First-principles data

Crystal, Symmetry, Case, Theory, Volume [Å³/atom], experimental value
ordered Ge0.5Si0.5O2, "Cmmm, orthorhombic", -, PBE, 8.9, -
phase III KNO3, -, +1% uniaxial strain along [1-100], PET-OMAD-S+D3(BJ) (machine-learned potential), 14.5, "unstrained KNO3 (R3m): volume = 15.04 Å³/atom (123 K, diffraction)"
Ag9 Au1 In2, "Cmmm, orthorhombic", -, PBE, 18.6, -
La1 Li3, "Fm-3m, cubic", -, PET-OMat-S (machine-learned potential), 25.8, -
elpasolite Rb2NaYF6, -, -, revPBE, 19.4, volume = 17.59 Å³/atom (diffraction)
Cd1 Hg2 Mg1 S1 Te3, "Pm, monoclinic", -, PET-OMat-S (machine-learned potential), 33.3, -
Al1 B1 N1 Sb1, "P-6m2, hexagonal", -, LDA, 19.3, -
C3 Nb1 Ta1 V1, "C2/m, monoclinic", C2/m order with 56% unlike pairs, PBEsol, 10.3, -
Cd1 Cs1 I3, "Pm-3m, cubic", -, PBEsol, 40.9, -
4H-SiC, "P63mc, hexagonal", +2% uniaxial strain along [11-20], Tersoff (force field), 10.5, unstrained SiC (R3m): volume = 10.33 Å³/atom (diffraction)
Ti3NbN4, R-3m, -, PBEsol, 9.6, -
C2 Mo1 Si1, "P3m1, trigonal", +0.8% biaxial strain in the (10-10) plane, LDA, 11.2, -